DFT results

With PBE0@PBE, we obtain for LaHfNO2 in Pmma a calculated lowest direct band-gap energy E_dir of 3.191 eV. Experimentally, LaHfNO2 (Pnma) has a band gap of 3.35 eV.

Calculations on B3 zinc monoxide with GW (G0W0@PBE) yield a calculated lowest direct band-gap energy E_dir of 1.651 eV. In experiments on it, the band gap is 3.27 eV (zinc blende).